Computed values

According to PBEsol+SOC, HfZrCN in R3m has an electronic density of states near the Fermi level (within about 0.2 eV) of 0.236 states/eV per atom and a Fermi-surface average of v$_{F}$ of 8.542 10⁵ m/s.
At the DFT-PBE level, Y$_{5}$Si$_{3}$Ge in P6$_{3}$/mcm shows an average volume per atom of 23.4 Å3/atom.
According to DFT-PBE, TiPtAl2 in Fm-3m (on the lattice of TiNiAl2) has a Debye temperature from elastic constants of 408.3 K.
At the PBE+D3(BJ) level, Ga4Te2SeS in P3m1 (-1.2% biaxial strain in the (0001) plane) shows an average volume per atom of 26.1 Å3/atom.
At the DFT-PBE level, Co3Ag3Sn2 in Pmm2 shows an electronic density of states near the Fermi level (within about 0.2 eV) of 1.051 states/eV per atom, a spin polarization around the Fermi energy of -65.03 % and a largest local spin magnetic moment μ$_{spin}$ of 1.555 μ_B.
At the DFT (r2SCAN) level, thallium bismuth sulfide in R$\bar{3}$m shows a theoretical E$_{g}$ of 0.73 eV. In experiments on it, the band gap is 0.4 eV.
According to DFT (r2SCAN), Rb$_{3}$VO$_{3}$ in P2$_{1}$/c has a largest local spin magnetic moment μ$_{spin}$ of 1.650 μ_B.
At the DFT-PBE level, WC-type niobium nitride shows an average volume per atom of 10.9 Å3/atom. When NbN (P-6m2) is measured, the volume is 10.44 Å³/atom (diffraction).
According to PBE+D3(BJ), WMoS4 in C2/m (at 3 GPa) has a hole effective mass (harmonic mean over directions) of 0.594 m_0.
According to r2SCAN+rVV10, FeRu in P4/mmm (-1% uniaxial strain along [100]) (remark: doubtful) has an average volume per atom of 11.7 Å3/atom.
According to HSE06+D3(BJ), a 2D slab of SnGeS$_{4}$ has a theoretical E$_{g}$ of 1.83 eV.
According to DFT-PBEsol, Sc2AlN3 in P-3m1 (+2% uniaxial strain along [11-20]) has a ΔE vs. the undeformed cell of 4.598 meV atom⁻¹ and a uniaxial stress (tension positive) of 7.265 GPa.
According to SCAN, Ti$_{3}$NbO$_{8}$ in P$\bar{4}$m2 has a theoretical E$_{g}$ of 0.00 eV.
At the DFT-PBEsol level, Fe2AsSb in Amm2 (+2% biaxial strain in the (001) plane) shows an average volume per atom of 15.3 Å3/atom.
At the PET-OMAD-S+D3(BJ) (machine-learned potential) level, In$_{4}$PAs$_{3}$ in Cmm2 shows a formation energy per atom of -0.13 eV per atom.
According to PET-OMat-S (machine-learned potential), TiNiGeSi in Pm has a formation energy per atom of -0.38 eV per atom.
According to GLLB-SC, Pd3P2S8 in P-3m1 (+3% uniaxial strain along [1-100]) has a hole effective mass (harmonic mean over directions) of 1.563 m_0.
At the rSCAN level, Fe$_{3}$Co$_{4}$Ni in Amm2 shows a magnetization M of 1.98 μ_B/atom.
According to DFT (LDA), GaBSb$_{2}$ in C2/m has an average volume per atom of 19.3 Å3/atom.
At the DFT-PBEsol level, rhombohedral aluminum fluoride shows a static dielectric constant ε$_{0}$ of 4.8. In the lab, AlF3 (R-3c) shows a static permittivity of 6.
At the DFT (r2SCAN) level, Y3GaC in Pm-3m (remark: doubtful) shows an electronic density of states near the Fermi level (within about 0.2 eV) of 0.119 states/eV per atom.
According to HSE06@PBE, Pb$_{3}$SnI$_{8}$ in P3m1 has a theoretical E$_{g}$ of 2.60 eV.
According to HSE06@PBE, SiGe in Cm (under uniaxial strain of -3% in the [100] direction) has a theoretical E$_{g}$ of 0.57 eV. In the lab, Si0.5Ge0.5 (alloy, amorphous) shows an optical gap of 1.43 eV (film, hydrogenated a-Si,Ge:H, about 50 at.% Ge, magnetron sputtered, Tauc plot).
At the r2SCAN0 level, cubic perovskite strontium titanate (under uniaxial strain of +0.5% in the [001] direction) shows a theoretical E$_{g}$ of 4.26 eV. In the lab, unstrained SrTiO3 (cubic perovskite, Pm-3m) shows a band gap of 3.2 eV.
At the DFT (LDA) level, GaInP$_{2}$ in P3m1 shows a calculated density of 4.627 g cm⁻³, a mean NN distance of 2.399 angstrom, a cell parameter a of 3.950 angstrom, a unit-cell parameter c of 13.09 angstrom and a mean distance d$_{avg}$ of the 4 nearest atoms from the In site of 2.482 angstrom.
At the PET-OMat-S (machine-learned potential) level, a 2D slab of lead chloride (biaxial in-plane strain ε = +4.5%) shows a frequency of the lowest Γ-point optical mode (negative values denote imaginary frequencies) of 46.49 cm^-1.
According to DFT-PBE, NaLiTaVO6 in R3 has a m$_{e}$* of 2.42 m_0.
According to DFT-PBEsol, Mg2TiO4 in Fd-3m (on the lattice of Mg2SiO4) has a mean NN distance of 1.852 angstrom and a mean distance d$_{avg}$ of the 4 nearest atoms from the Ti site of 1.796 angstrom.
At the DFT (r2SCAN) level, La3ScO6 in Amm2 (remark: doubtful: it includes the strain energy of another functional's geometry) shows a formation energy per atom of -3.76 eV per atom.
At the DFT-PBEsol level, CoFe in Cmme shows a magnetization M of 2.15 μ_B/atom. When CoFe (ordered CsCl type, Pm-3m) is measured, the saturation moment per atom is 2.5 μB (298 K, atomically ordered, approximate value).
According to DFT-PBEsol, Ge$_{3}$Si$_{3}$N$_{8}$ in C2 (under uniaxial strain of -2% in the [001] direction) has an average volume per atom of 10.4 Å3/atom.
According to DFT (LDA), a 2D slab of WMoSeTe$_{3}$ has a formation energy per atom of -0.25 eV per atom.